Formula & Symmetry & Case & Method & Computed smallest direct gap [eV] & expt. \\
\hline
Al$_{4}$SbAs$_{3}$ & P$\bar{4}$3m, cubic & - & GW (G0W0@PBEsol) & 1.234 & - \\
LaLuO$_{3}$ & P3m1, trigonal & +6.75% shear, axes [0001] and [1$\bar{1}$00] & revPBE & 4.411 & unstrained LaLuO3 (perovskite, Pnma): optical gap = 5.6 eV \\
CdHgS$_{2}$ & P3m1, trigonal & (10$\bar{1}$0) in-plane biaxial strain of +0.8% & HSE06@PBE & 1.091 & - \\
Bi$_{2}$Sb$_{2}$STe$_{5}$ & Pm, monoclinic & - & HSE06@PBE & 0.642 & - \\
YInN$_{2}$ & P2$_{1}$/m, monoclinic & (010) in-plane biaxial strain of +3% & HSE06@PBE & 1.191 & - \\
tetragonal K2SnBr6 & P4/mnc & +2.4% biaxial strain in the (001) plane, other dimensions held & DFT-PBE & 1.607 & - \\
Mg$_{2}$GaAl$_{3}$O$_{8}$ & C2/m, monoclinic & (100) in-plane biaxial strain of -2.4% & HSE06@PBE & 5.765 & - \\
Pb$_{2}$SnTiO$_{6}$ & P2$_{1}$/c, monoclinic & (001) in-plane biaxial strain of +1.5% & DFT-r2SCAN & 1.897 & - \\
Cs$_{2}$ZnSeSO$_{6}$ & R$\bar{3}$m, rhombohedral & (0001) in-plane biaxial strain of +1%, no out-of-plane cell relaxation & DFT (LDA) & 3.736 & - \\
PbBr2 & P-3m1 & - & GW (G0W0@PBE) & 3.567 & PbBr2 (Pnma): band gap = 4.1 eV (8 K, two-photon excitation spectroscopy) \\
SnSi3 & R3m & - & DFT-PBE & 0.276 & - \\
Y$_{2}$TaNbO$_{8}$ & C2, monoclinic & (010) in-plane biaxial strain of +1.2% & DFT-PBEsol & 3.816 & - \\
reidite (ZrSiO$_{4}$) & I4$_{1}$/a, tetragonal & (001) in-plane biaxial strain of +1%, no out-of-plane cell relaxation & HSE06@PBE & 6.316 & - \\
Ba$_{2}$TiSnO$_{6}$ & P4/mmm, tetragonal & - & PBEsol+U & 2.270 & - \\
monoclinic NaOH & - & ε_[010] = +1.5%, uniaxial & GW (G0W0@PBE) & 5.884 & - \\
ZrGeO4 & P-4m2 & - & DFT (LDA) & 0.893 & - \\
YScIn$_{2}$N$_{4}$ & Cm, monoclinic & +3% shear, axes [001] and [010] & DFT-HSE06 & 2.276 & - \\
Ga$_{3}$PAs$_{2}$ & P3m1, trigonal & +2.25% shear, axes [0001] and [1$\bar{1}$00] & RPBE & 0.657 & - \\
PbCdS$_{2}$ & P3m1, trigonal & - & PBEsol0 & 3.079 & - \\
Ag2TaNbO6 & R3 & on the lattice of Na2TaNbO6 & PBE0@PBE & 4.616 & - \\
Ge4SSeTe2 & - & free-standing 2D crystal & DFT (LDA) & 0.761 & - \\
GeSi7 & I-42m & - & DFT-PBE & 0.705 & - \\
CdZnSe$_{2}$ & P$\bar{4}$m2, tetragonal & - & GW (G0W0@PBEsol) & 1.531 & CdZnSe2 (alloy, F-43m): band gap = 2.1 eV (experimental value quoted from Adachi's 2009 compilation) \\
B1 PbSe & - & - & WC & 0.159 & smallest direct gap = 0.29 eV (rocksalt, 300 K) \\
wurtzite GaP & - & ε_[11$\bar{2}$0] = +0.5%, uniaxial & GW (G0W0@PBE) & 2.105 & GaP (P63mc): band gap = 2.19 eV (nanostructure, film, 10 K, photoluminescence excitation) \\
C$_{3}$Si$_{2}$ & R3m, rhombohedral & - & HSEsol & 2.793 & - \\
InB3N4 & Amm2 & - & DFT-HSE06 & 0.856 & - \\
SnGeSi$_{2}$O$_{8}$ & C2, monoclinic & (100) in-plane biaxial strain of -1.2% & HSE06@PBE & 5.139 & - \\
ZrSi$_{5}$N$_{8}$ & I$\bar{4}$, tetragonal & - & DFT-PBEsol & 3.329 & - \\
WO$_{3}$ & P4/nmm, tetragonal & (001) in-plane biaxial strain of +1.5% & GW (G0W0@PBE) & 1.024 & unstrained WO3 (P21/c): smallest direct gap = 3.5 eV (direct optical gap, photoelectrochemical) \\
GeSi$_{2}$O$_{6}$ & C222, orthorhombic & ε_[001] = +1%, uniaxial & vdW-DF-cx & 4.732 & - \\
Ag$_{2}$HfWO$_{6}$ & C2, monoclinic & - & HSE06@PBE & 2.909 & - \\